DFT results

## marcasite-type iron diselenide (Pnnm)
vdW-DF2 results
net magnetization: 0.00 μ_B/atom

## tetragonal LaCoGe3 (I4mm)
PBE+D3 results
net magnetization: 0.00 μ_B/atom

## calcite-type iron borate
PBE+D3 results
remark: D3 may have made this false; in its own antiferromagnetic order
net magnetization: 0.00 μ_B/atom

## tetragonal CeRu2Si2 (I4/mmm)
rev-vdW-DF2 results
net magnetization: 0.00 μ_B/atom

## Ta (Im-3m)
revPBE results
net magnetization: 0.00 μ_B/atom

## green phase BaHo2CuO5
HSE06 results
remark: in its own antiferromagnetic order; 4f moments left out
net magnetization: 0.00 μ_B/atom

## EuMnO3 (Pnma)
HSE06 results
net magnetization: 0.40 μ_B/atom

## Cs2CuCl4 (Pnma)
vdW-DF2 results
remark: in its own antiferromagnetic order
net magnetization: 0.00 μ_B/atom
measured: Cs2CuCl4 (I4/mmm): saturation moment per atom = 0.1457 μB (along c, 2 K, magnetometry)

## γ-tungsten oxide (W18O49)
revTPSS results
net magnetization: 0.00 μ_B/atom

## cubic CeS (cerium monosulfide) (Fm-3m)
BEEF-vdW results
remark: in its own antiferromagnetic order
net magnetization: 0.00 μ_B/atom

## Ru2VGe (Fm-3m)
revTPSS results
net magnetization: 0.25 μ_B/atom

## MnSn2 (I4/mcm)
rVV10 results
remark: in its own antiferromagnetic order
net magnetization: 0.00 μ_B/atom

## monoclinic K3GdF6 (P2_1/c)
r²SCAN+rVV10 results
net magnetization: 0.70 μ_B/atom

## spinel manganese thiochromite
r²SCAN results
net magnetization: 0.86 μ_B/atom
measured: saturation moment per atom = 0.171 μB (spinel, canted Yafet-Kittel spin structure)

## L12 LuPt3 (Pm-3m)
vdW-DF3-opt2 results
net magnetization: 0.00 μ_B/atom

## trirutile cobalt antimonate
optB86b-vdW results
remark: in its own antiferromagnetic order
net magnetization: 0.00 μ_B/atom

## gamma′-Fe4N (Pm-3m)
MS2 results
net magnetization: 2.08 μ_B/atom
measured: saturation moment per atom = 1.78 μB (0 K, absolute saturation)

## hexagonal Pd2Ge
BLYP results
net magnetization: 0.00 μ_B/atom

## cubic TmPt2 (Fd-3m)
optB88-vdW results
remark: 4f moments left out
net magnetization: 0.00 μ_B/atom

## MAX-phase V2GeC
vdW-DF-cx results
net magnetization: 0.00 μ_B/atom

## hexagonal Ce3Ga3Ge2O10S3 (P-62c)
vdW-DF3-opt2 results
net magnetization: 0.14 μ_B/atom

## cubic UN (uranium nitride) (Fm-3m)
optB86b-vdW results
net magnetization: 0.63 μ_B/atom

## bcc chromium
revTPSS results
remark: in its own antiferromagnetic order
net magnetization: 0.00 μ_B/atom

## Heusler Ni2ZrAl
vdW-DF-cx results
net magnetization: 0.00 μ_B/atom

## zircon-type ytterbium orthovanadate
HSEsol results
net magnetization: 0.17 μ_B/atom

## CrCl3 (C2/m)
RPBE results
net magnetization: 0.75 μ_B/atom
measured: CrCl3 (rhombohedral low-temperature phase, R-3): saturation moment per atom = 0.75 μB (in a saturating field, 2 K, magnetization)

## L21 Cu2MnIn
revPBE results
net magnetization: 0.96 μ_B/atom
measured: saturation moment per atom = 1 μB (moment per Mn)

## A15 trivanadium silicide (Pm-3n)
PBEsol results
net magnetization: 0.00 μ_B/atom

## hexagonal Fe2(SeO3)3 (ferric selenite) (P6_3/m)
rVV10 results
remark: in its own antiferromagnetic order
net magnetization: 0.00 μ_B/atom

## monoclinic K6Yb3P5S20 (C2/c)
BLYP results
net magnetization: 0.09 μ_B/atom

## cubic BaIrO3 (barium iridate) (Pm-3m)
BEEF-vdW results
net magnetization: 0.00 μ_B/atom
measured: BaIrO3 (9R, C2/m): saturation moment per atom = 0.006 μB (single crystal, weak ferromagnetism, approximate, below Tc)

## B2 HfRu (Pm-3m)
PBEsol results
net magnetization: 0.00 μ_B/atom